crystal	space group	system	experiment	method	remark	result
CdZnSe2	P-4m2	-	CdZnSe2 (alloy, F-43m): band gap 2.1 eV (experimental value quoted from Adachi's 2009 compilation)	GW (G0W0 from PBE)	-	calculated direct band gap 1.369 eV
NbSiC2	P3m1	-	-	MACE-MPA-0 (machine-learned potential)	-	formation energy per atom 0.02 eV/atom
Mn₂CoCuGe₂	No. 187	-	-	MACE-MPA-0 (machine-learned potential)	-	lowest zone-center optical phonon frequency (negative if imaginary) 33.18 cm-1
InGaN2	P3m1	-3% uniaxial strain along [11-20]	-	GFN1-xTB (tight binding)	-	average volume per atom 14.8 Å^3/atom
W3ReSe8	P-6m2	-1.6% uniaxial strain along [11-20]	-	PBE+D3(BJ)	-	calculated energy band gap 0.00 eV
NbZrGeO₆	No. 156	-	-	WC	doubtful: it includes the strain energy of another functional's geometry	formation energy per atom -2.54 eV/atom
ScGaAlN₃	No. 107	-1.5% uniaxial deformation along [110]	-	DFT (PBE)	-	average volume per atom 10.0 Å^3/atom
K₂SrNiN₆O₁₂	No. 202	-	-	B3LYP	-	magnetic moment 0.09 μ_B/atom
B2 HfOs	-	-	a = 3.239 Å (diffraction)	DFT (PBE)	-	unit cell dimension a 3.254 angstrom; mass density 17.76 g/cm³; mean nearest-neighbour (NN) spacing 2.818 angstrom
VNbO₄	No. 65	+1.5% biaxial strain parallel to (001)	-	DFT (PBEsol)	-	magnetic moment 0.30 μ_B/atom
ordered InP₀.₅As₀.₅	No. 156	-1% uniaxial deformation along [0001]	-	DFT-LDA	doubtful: the gap is so narrow that the bands may be crossed or inverted	calculated direct band gap 0.075 eV
wurtzite InP	No. 186	-	InP (F-43m): bulk modulus 71 GPa (from measured elastic constants)	GFN1-xTB (tight binding)	-	incompressibility 68 GPa